formula  space group  system  theory  remark  result  measured
LiCl (lithium chloride)  F-43m  (110) surface plane, thickness t = 15.4 Å  DFT (PBEsol)  -  electron affinity 1.72 eV  -
(100) Ti3MoGa2 surface  Cmmm  thickness t = 6.4 Å  SG4  -  work function 4.44 eV  -
BaPtSnGe2  I4mm  Pd substituting for Pt, 1 in 5  HSE06 hybrid DFT  -  substitution energy 0.32 eV  -
(100) Y2ZrP3 surface  I4/mmm  thickness t = 5.8 Å  HSE06 hybrid DFT  -  computed band gap 0.00 eV  -
monazite lanthanum orthophosphate  -  Cl_O (site 2 of 4), substituted fraction x = 1/16  HSE06 hybrid DFT  -  computed widest gap near the Fermi level 2.304 eV; computed gap between filled and empty levels 2.304 eV; net spin moment of the cell 1 μB; largest spin moment on one atom 0.145 μB  undoped LaPO4 (P21/c): band gap 8.7 eV
HfGeO4 (hafnium germanate)  P4/nbm  -  r2SCAN meta-GGA  -  energy of formation -2.86 eV/atom  -
Mg3BN3  P4/mmm  Cu substituting for Mg (5-fold site), 1 in 24  DD-r2SCANH  -  computed widest gap near the Fermi level 1.409 eV; computed gap between filled and empty levels 0.000 eV; largest spin moment on one atom 0.306 μB  -
beta-copper iodide  P-3m1  S_I, substituted fraction x = 1/18  rVV10  doubtful  net spin moment of the cell 0.496 μB; largest spin moment on one atom 0.053 μB  -
CdS (cadmium sulphide)  Cm  -  r2SCAN meta-GGA  -  volume 25.5 Å³/atom  CdS (F-43m): volume 24.81 Å³/atom (diffraction)
(10-10) Y2Fe3Al surface  P6_3/mmc  thickness t = 4.5 Å  HSE06 hybrid DFT  -  computed band gap 0.00 eV  -
BaZnO2 (barium zincate)  Pna2_1  (100) surface plane, thickness t = 15.8 Å  HSE06 hybrid DFT  -  computed smallest direct gap 2.999 eV  -
MgTi2Mo  P4/mmm  (110) surface, 9.1 Å film  WC  -  density of states within about 0.2 eV of the Fermi level 1.252 states/eV per atom  -